When ZrN (Fm-3m) is measured, the volume is 11.99 Å³/atom (diffraction). rock salt ZrN (Fm-3m) was studied in PBE, where its volume per atom equals 12.2 A^3/atom.
Within optB88-vdW, LiBiS2 (R-3m) is found to have a volume per atom of 22.0 A^3/atom.
HgSbS2Cl (Pnma) was studied in PBE, where its volume per atom equals 25.4 A^3/atom.
Hf4ZrSe10 (C2/m) was studied in MACE-MPA-0+D3(BJ) (machine-learned potential), where its volume per atom equals 24.0 A^3/atom.